AgGaSe2 in Ibam
functional: rev-vdW-DF2
formation energy: -0.3 eV atom⁻¹
observed: AgGaSe2 (I-42d): formation enthalpy -239.4 kJ/mol (298 K, EMF)

HfO6ScTa in P-31c
functional: DFT (PBEsol)
formation energy: -3.3 eV atom⁻¹

Zn3GeS4 in Pmm2
functional: hybrid DFT (HSE06)
formation energy: -0.7 eV atom⁻¹

PtS2TaTe2 in P2/m
functional: DFT (LDA)
remark: doubtful: it relaxed to a cell whose proportions differ from the given one's by over 8%
formation energy: -0.6 eV atom⁻¹

MgZr3N4 in Pm-3m
functional: RPA@r2SCAN
formation energy: -1.7 eV atom⁻¹

Cu2LiSc2 in I4/mmm
functional: MACE-MPA-0 (machine-learned potential)
formation energy: -0.1 eV atom⁻¹

HgSbTe2 in Amm2
functional: mBEEF
formation energy: 0.0 eV atom⁻¹

CIn2Ti6 in Fm-3m
functional: MACE-MPA-0 (machine-learned potential)
formation energy: -0.4 eV atom⁻¹

S6SnTiZr in R3
functional: DFT (LDA)
remark: doubtful: it includes the strain energy of another functional's geometry
formation energy: -1.2 eV atom⁻¹

CoF6K2 in Fm-3m
functional: DFT (r2SCAN)
formation energy: -2.5 eV atom⁻¹

BaNi3O8Ru in R-3m
functional: DFT (r2SCAN)
formation energy: -1.4 eV atom⁻¹

AlPt3 in Cmmm
functional: hybrid DFT (HSE06)
remark: doubtful: it includes the strain energy of another functional's geometry
formation energy: -0.7 eV atom⁻¹
observed: AlPt3 (P4/mbm): formation enthalpy -280 kJ/mol (quoted from the de Boer 1988 and Pretorius 1991 compilations)

Fe5CoPt4 in Cmmm
functional: SevenNet-l3i5 (machine-learned potential)
formation energy: -0.3 eV atom⁻¹

NiAg2Cu5 in Pmmm
functional: DFT (r2SCAN)
formation energy: 0.1 eV atom⁻¹

In4NAs2Sb in P-4m2
functional: MACE-MPA-0 (machine-learned potential)
formation energy: 0.0 eV atom⁻¹

Heusler Co2FeGe
functional: DFT (LDA)
formation energy: -0.2 eV atom⁻¹
observed: formation enthalpy -46.39 kJ/mol (powder, 298 K, high-temperature direct synthesis calorimetry)

AuFSrTe in P4/nmm
functional: DFT (PBEsol)
formation energy: -1.8 eV atom⁻¹

GaMnSn in I4/mmm, ferromagnetic order
functional: DFT (PBEsol)
formation energy: -0.1 eV atom⁻¹

Zr3Ga4 in Immm
functional: DFT (PBEsol)
formation energy: -0.6 eV atom⁻¹

W4Zr5 in I4/mmm
functional: PET-OMAD-S (machine-learned potential)
formation energy: 0.1 eV atom⁻¹

Cl4GeLi2 in I4/mmm
functional: BEEF-vdW
formation energy: -1.3 eV atom⁻¹

AgLiS4Sc2 in Ima2
functional: hybrid DFT (HSE06)
formation energy: -1.6 eV atom⁻¹

RhYZn4 in F-43m
functional: DFT (PBEsol)
formation energy: -0.5 eV atom⁻¹

P8Sc3Ti5 in R-3m
functional: DFT (r2SCAN)
formation energy: -1.4 eV atom⁻¹

InAl7As7Sb in Cm
functional: DFT (r2SCAN)
formation energy: -0.5 eV atom⁻¹

LiScPb2O6 in P-31m
functional: DFT (PBEsol)
formation energy: -1.7 eV atom⁻¹

YCoGe2 in Cmcm
functional: MACE-MPA-0 (machine-learned potential)
formation energy: -0.6 eV atom⁻¹

FeHfMg4 in F-43m
functional: BLYP
remark: not the ground state; doubtful: it includes the strain energy of another functional's geometry
formation energy: 0.4 eV atom⁻¹

MgMn2SiO6 in R3
functional: DFT (r2SCAN)
remark: not the ground state
formation energy: -2.5 eV atom⁻¹

ordered CdS0.2Se0.2Te0.6 in R3m, R3m ordering, 21% unlike pairs
functional: DFT (PBEsol)
formation energy: -0.4 eV atom⁻¹

Fe3Ta2Zr in P4/mmm
functional: PET-OMat-S (machine-learned potential)
formation energy: -0.2 eV atom⁻¹

LaMgNi2Sb2 in P-3m1
functional: RPA@r2SCAN
formation energy: -0.7 eV atom⁻¹